Calculated properties

| Compound | Space group | Case | Method | Volume per atom [Å^3/atom] | experiment |
|---|---|---|---|---|---|
| B2 NiTi | Pm-3m | - | DFT (r2SCAN) | 13 | NiTi (P21/m): volume = 13.70 Å³/atom (diffraction) |
| MgZn5O6 | R3 | -2% biaxial strain in the (0001) plane | rigid-ion Morse (force field) | 12 | - |
| N-melilite (Y2Si3N4O3) | - | - | SevenNet-0 (machine-learned potential) | 12 | - |
| Ru5Pt | Pmmn | +0.75% biaxial strain in the (001) plane | MACE-MPA-0 (machine-learned potential) | 14 | - |
| Nb2O5 | Pmmn | - | DFT-PBEsol | 14 | Nb2O5 (C2/c): volume = 11.91 Å³/atom (diffraction) |
| Hg2GeSe4 | I-4 | - | DFT (r2SCAN) | 27 | volume = 25.93 Å³/atom (diffraction) |
| KMnBi | P4/nmm | - | PET-OMat-S (machine-learned potential) | 33 | - |
| tetragonal SrHfO3 | - | +2.25% uniaxial strain along [100] | DFT-PBE | 14 | - |
| GaAl5N3As3 | P3m1 | - | DFT-PBEsol | 16 | - |
| Ba2TiVS6 | P-3m1 | +2.25% biaxial strain in the (0001) plane | DFT-PBEsol | 22 | - |
| HfMo2N3 | C2/m | - | DFT-PBEsol | 10 | - |
| AlBAs2 | P-6m2 | - | PBE+D3(BJ) | 18 | - |
| CdSb | P63mc | - | DFT-PBE | 33 | CdSb (Pbca): volume = 28.46 Å³/atom (diffraction) |
| monoclinic HfO2 | P21/c | - | DFT (LDA) | 11 | volume = 11.53 Å³/atom (diffraction) |
| GaSnB2 | R-3m | at 7.5 GPa | LDA+SOC | 12 | - |
| rock-salt TiC | Fm-3m | - | DFT-PBEsol | 10 | volume = 10.13 Å³/atom (diffraction) |
| Hf3Zr2O10 | R-3m | - | SevenNet-0 (machine-learned potential) | 11 | - |
| Zr6CoAl2 | P-62m | +1.5% uniaxial strain along [11-20] | PET-OMat-S (machine-learned potential) | 20 | - |
| TaNbIr2 | P4/mmm | +0.8% biaxial strain in the (001) plane | DFT (r2SCAN) | 16 | - |
| MnO | R-3m | -1% uniaxial strain along [11-20] | PET-OMat-S (machine-learned potential) | 11 | unstrained MnO (Fm-3m): volume = 10.99 Å³/atom (diffraction) |
| CsFeMo2O8 | P-3m1 | - | PET-OMat-S (machine-learned potential) | 19 | - |
| Mn3CuN | P-4m2 | - | DFT-PBEsol | 11 | - |
| Cd2SSe | C2 | - | DFT (LDA) | 26 | - |
| Nb2AlC MAX phase | P63/mmc | at 3 GPa | DFT-PBE | 14 | - |